DFT results

1. Zn4HfN4 in I213: DFT-r2SCAN cell volume per atom 13 Å³/atom
2. Ga3Bi5 in P2/m: r2SCAN+rVV10 enthalpy of formation 0.0 eV/atom
3. niobyl phosphate (NbO(PO4)) in P-1: DFT-r2SCAN calculated smallest valence-to-conduction band separation at the same k-point 3.57 eV
4. Sn2Sb3 in R-3m: r2SCAN+rVV10 cell volume per atom 29 Å³/atom
5. K4CdO3 in Imm2, (0 1 0) face: r2SCAN+rVV10 E_vac − E_VBM 2.0 eV
6. Y2MgSnO6 in P21/c: the Bethe-Salpeter equation (on r2SCAN's bands) BSE binding energy of the lowest singlet exciton 0.373 eV, energy of the first bright exciton relative to the lowest singlet exciton 0.000 meV, E(first non-dark singlet) − E(S1) 0.000 meV, first bright exciton's total oscillator strength 1.00 per nm³, f_osc (first bright exciton, optimal polarization) 3.0 per nm³, exciton singlet–triplet splitting 106.8 meV
7. Cs2Na2Tc2O3(PO4)2 in R32: DFT-HSE06 maximum on-site magnetic moment 1.41 μB, spontaneous magnetization 0.00 T, energy gain of the FM state over the most stable alternative spin configuration -322 meV per magnetic atom
8. ScTa3N6 in Pmc21: DFT-r2SCAN ρ 10.96 g/cm³, energy relative to competing phases 151 meV per atom, E_coh per atom 6.97 eV/atom, Fermi-level density of states 0.07 per eV per atom
9. Mg4(BN2)(CN2)2F in P21/m: r2SCAN+rVV10 cell volume per atom 12 Å³/atom
10. nickel(II) oxide (NiO) in P63/mmc: DFT-r2SCAN enthalpy of formation -1.1 eV/atom [experimental value: NiO (Fm-3m): formation enthalpy -239.7 kJ/mol (298.15 K)]
11. Cu6ZnSn in P21/m: DFT-r2SCAN ρ 9.05 g/cm³, Fermi-level density of states 0.31 per eV per atom
12. CrTa19Nb4S16 in Pm: r2SCAN+rVV10 maximum on-site magnetic moment 1.90 μB, spontaneous magnetization 0.00 T, absolute value of the spin polarization at EF 0.00 %, energy gain of the FM state over the most stable alternative spin configuration -7 meV per magnetic atom
13. manganese monoxide (MnO) in P42/mnm: r2SCAN+U enthalpy of formation -1.9 eV/atom [experimental value: MnO (rocksalt, Fm-3m): formation enthalpy -385.3 kJ/mol, or -1.997 eV/atom (298 K)]
14. Zn2Sb2S5 in Pba2: r2SCAN+rVV10 magnetic moment 0.0 μB per atom
15. RuSe2 in P21/m: r2SCAN+rVV10 enthalpy of formation -0.4 eV/atom [experimental value: RuSe2 (Pa-3): formation enthalpy -160 kJ/mol, or -0.56 eV per atom (at 298 K, from decomposition pressures)]
16. Hg2SiSF6 in Fd-3m: DFT-r2SCAN ρ 6.63 g/cm³, energy relative to competing phases 81 meV per atom, E_coh per atom 3.58 eV/atom
17. CsBaSi2NH6F22 in P1: DFT-r2SCAN enthalpy of formation -2.3 eV/atom
18. SrMo2O4 in P21/m: DFT-r2SCAN cell volume per atom 14 Å³/atom
19. Al2TiTe5 in C2/m: r2SCAN+rVV10 ρ 4.87 g/cm³, energy relative to competing phases 39 meV per atom, E_coh per atom 3.72 eV/atom, Fermi-level density of states 0.37 per eV per atom
20. AgAu2BiO in Imma: r2SCAN+rVV10 ρ 11.42 g/cm³, energy relative to competing phases 554 meV per atom, E_coh per atom 3.17 eV/atom, Fermi-level density of states 0.18 per eV per atom
21. CoB4O6F2 in P-3: r2SCAN+U+rVV10 shear modulus 78.4 GPa, elastic modulus (E) 187 GPa
22. MgMnB4 in Pbam, nonmagnetic calculation: DFT-r2SCAN enthalpy of formation -0.2 eV/atom
23. CuAl2SbO6 in P-1: r2SCAN+rVV10 calculated smallest valence-to-conduction band separation at the same k-point 0.49 eV
24. Ba3Fe2ZrTi2Ge2N6 in P4/nmm: DFT-PBEsol incompressibility 129 GPa
25. Sc2SnB2 in P-6m2, nonmagnetic calculation: DFT-r2SCAN cell volume per atom 15 Å³/atom
26. Ag2HgZnBr4 in I-42m: DFT-HSE06 calculated smallest valence-to-conduction band separation at the same k-point 2.92 eV, calculated SOC-corrected band gap 1.75 eV
27. KFe3O5 in R3: r2SCAN+U maximum on-site magnetic moment 3.70 μB, spontaneous magnetization 0.00 T, energy gain of the FM state over the most stable alternative spin configuration -262.4 meV per magnetic atom
28. Cr2ReC in R-3m: DFT-r2SCAN calculated band gap 0.0 eV
29. Ga2MoO6 in Pbcn: DFT-r2SCAN cell volume per atom 10 Å³/atom
30. CrRuO5 in P-1: r2SCAN+rVV10 ρ 4.66 g/cm³, energy relative to competing phases 53 meV per atom, E_coh per atom 4.98 eV/atom, Fermi-level density of states 0.26 per eV per atom
31. copper peroxide (CuO2) in Pnnm: r2SCAN+U incompressibility 116 GPa
32. Li8AsCl5 in C2/m: r2SCAN+rVV10 incompressibility 23 GPa